{"formula": "GeO2", "sg": "Pbca", "case": "in the unit cell of TiO2", "xc": "GGA-PBEsol", "remark": "doubtful", "static dielectric constant": 18.1, "experimental value": "unstrained GeO2 (P42/mnm): static permittivity = 14.5 (single crystal, in the basal plane, infrared reflectance)"}
{"formula": "TiV2TaC4", "sg": "Pmm2", "xc": "HSE06 hybrid DFT", "volume [Å³/atom]": 9.6}
{"formula": "VNiPt2", "sg": "P4/mmm", "xc": "r2SCAN+rVV10", "volume [Å³/atom]": 13.5}
{"formula": "CsKBr2", "sg": "R-3m", "xc": "GGA-PBEsol", "mean electron effective mass [m_e]": 0.37}
{"formula": "Ca3SbCl3", "sg": "Pm-3m", "xc": "MGGAC", "hole mass (harmonic mean over directions) [m_e]": 0.469}
{"formula": "Sn2PbSi", "sg": "I-42d", "xc": "GGA-PBEsol", "lowest optical phonon at the zone centre (negative if imaginary) [cm⁻¹]": 28.83}
{"formula": "Sr2ZrO3F2", "sg": "P4/nmm", "case": "in the unit cell of Sr2TiO3F2", "xc": "r2SCAN meta-GGA", "remark": "without LO-TO splitting", "highest zone-center phonon frequency [cm-1]": 805}
{"formula": "bcc W", "case": "[110] axis strained uniaxially by +0.75%", "xc": "GGA-PBEsol", "volume [Å³/atom]": 15.7, "experimental value": "unstrained W (Im-3m): volume = 15.85 Å³/atom (diffraction)"}
{"formula": "Ga2AlAs2Sb5", "sg": "R3m", "xc": "HSE06 hybrid DFT", "formation energy [eV/atom]": 0.00}
{"formula": "Mo2SSe2Te", "sg": "Pm", "xc": "SevenNet-l3i5+D3(BJ) (machine-learned potential)", "formation energy [eV/atom]": -0.64}
{"formula": "InAl2PAs2", "sg": "Immm", "case": "in the unit cell of GaAl2PAs2", "xc": "HSE06 hybrid DFT", "calculated band gap [eV]": 0.00}
{"formula": "MgO", "sg": "Fm-3m", "case": "+1.5% uniaxial strain along [111]", "xc": "r2SCAN meta-GGA", "energy relative to the unstrained cell [meV/atom]": 2.198, "uniaxial stress, positive in tension [GPa]": 5.449}